Simulation summary

Within r2SCAN, a neutral H interstitial in Cu6GaSn (space group P-6m2) (24-atom cell) is found to have a maximum host-atom displacement of 0.048 Å. A (11$\bar{2}$0)-oriented surface of ordered CsCl$_{0.5}$I$_{0.5}$ (space group R$\bar{3}$m, rhombohedral) (10.0 Å thick) was studied in MACE-MPA-0 (machine-learned potential), where its surface energy per unit area equals 0.2 J m-2. A neutral P monovacancy in AlPO$_{4}$ (space group I$\bar{4}$, tetragonal) (-1.5% biaxial strain in the (001) plane, 48-atom supercell) was studied in LDA, where its total spin magnetic moment of the cell equals 5 μ_B and its maximum atom-resolved spin moment equals 1.209 μ_B. Lu2VAsS8 (space group #119) was studied in PBEsol (remark: doubtful: the cell and its end members may not have kept one structure), where its energy of mixing ΔE$_{mix}$ (reference states: LuVS$_{4}$ and LuAsS$_{4}$, both in space group I41/amd) equals -0.812 meV/atom. Sc$_{3}$GaInN$_{5}$ (space group Fmm2, orthorhombic) was studied in PBEsol, where its volume per atom equals 11 Å³/atom. A (010)-oriented surface of PtPd$_{2}$Ni$_{3}$Si$_{3}$ (space group Amm2, orthorhombic) (10.5 Å thick) was studied in PBEsol, where its density of states within about 0.2 eV of the Fermi energy equals 0.331 states/eV per atom. LaIr$_{3}$ (space group R$\bar{3}$m, rhombohedral) was studied in PET-OMat-S (machine-learned potential), where its volume per atom equals 19 Å³/atom. Within HSE03, a 2D form of O1-NiO$_{2}$ (space group P$\bar{3}$m1, trigonal) (3 ML) is found to have a calculated minimum direct energy gap of 2.551 eV. The (001) surface of rock-salt TiC (space group Fm-3m) (6.4 Å film) was studied in PBE, where its E$_{vac}$ − E$_{F}$ equals 4.4 eV. In experiments on it, the work function is 3.8 eV ((001) face, experiment quoted from Oshima et al.). A (110) film of CoNiAl2 (about 10 Å thick) was studied in PBEsol, where its density of states within about 0.2 eV of the Fermi energy equals 0.587 states/eV per atom, its spin polarization near E$_{F}$ equals 7.11 % and its maximum atom-resolved spin moment equals 0.264 μ_B. Within PET-OMat-S (machine-learned potential), Al-site Fe in A15 Nb$_{3}$Al (space group Pm$\bar{3}$n, cubic) (1 in every 8 substituted) is found to have a substitution energy of 0.4 eV. A (110)-oriented surface of NiCu (space group C2/m, monoclinic) (9.5 Å thick) was studied in MACE-MPA-0 (machine-learned potential), where its surface energy per unit area equals 2.1 J m-2. Ta-site vanadium in HfTa$_{2}$C$_{3}$ (space group C2/m, monoclinic) (1 in every 10 substituted) was studied in r2SCAN, where its substitution energy equals 0.8 eV. The (110) surface of NbRu2Al (space group P4/mmm) (8.8 Å film) was studied in PBE, where its average nearest-neighbor distance ⟨d$_{NN}$⟩ equals 2.604 Å, its z$_{max}$ − z$_{min}$ of the slab's atomic positions equals 6.738 Å and its minimum distance between any two atoms equals 2.542 Å. ordered Zr$_{0.25}$Ti$_{0.75}$ (space group Imm2, orthorhombic) was studied in PBE, where its ρ$_{calc}$ equals 5.163 g/cc, its average nearest-neighbor distance ⟨d$_{NN}$⟩ equals 2.930 Å, its unit-cell parameter a equals 3.037 Å, its lattice parameter b equals 9.568 Å, its c-axis lattice parameter equals 5.199 Å and its avg. distance from Zr to its 12 NNs equals 2.996 Å. Within PBE0@PBE, a 2D form of Mg$_{2}$H$_{2}$O$_{3}$ (space group P$\bar{3}$m1, trigonal) (2 ML) is found to have a calculated VBM–CBM gap of 5.0 eV. Within HSE06@PBE, the (100) surface of Pb2SSe (space group P4/nmm) (8.6 Å film) is found to have a CBM depth below vacuum of 3.2 eV. A neutral Se-on-Te antisite in Zn2SeTe (space group P-4m2) (32-atom cell) was studied in PBEsol, where its mean radial shift ⟨Δr⟩ of the defect's first neighbours (negative if inward) equals -0.130 Å and its maximum host-atom displacement equals 0.130 Å. Within PBEsol, a (110)-oriented surface of Mn$_{2}$V$_{2}$O$_{7}$ (space group C2/m, monoclinic) (5.0 Å thick) is found to have a maximum atom-resolved spin moment of 3.803 μ_B. Within vdW-DF-cx, Mg$_{2}$Cd$_{2}$HgSe$_{5}$ (space group C2, monoclinic) is found to have an average electron effective mass of 0.11 m_e. Within PBEsol, NaFeAs (space group P4/nmm, tetragonal) is found to have a density of states within about 0.2 eV of the Fermi energy of 0.510 states/eV per atom. Within PET-OMat-S (machine-learned potential), a neutral S monovacancy in a sheet of ZrSSe (36-atom supercell, referenced to the pure elements) is found to have a formation enthalpy of 2.4 eV. A neutral Ta monovacancy (site 2 of 2) in Ta$_{2}$WMoS$_{8}$ (space group Pmm2, orthorhombic) (cell size N$_{atoms}$ = 24) was studied in PBE+D3(BJ), where its mean radial shift ⟨Δr⟩ of the defect's first neighbours (negative if inward) equals 0.032 Å and its maximum host-atom displacement equals 0.082 Å. Within PBE+D3, N-site S (next to 3 Mg and 1 Sn) in MgSnN$_{2}$ (space group R3m, rhombohedral) (1 in every 14 substituted) is found to have a calculated energy gap between occupied and unoccupied states of 0.000 eV.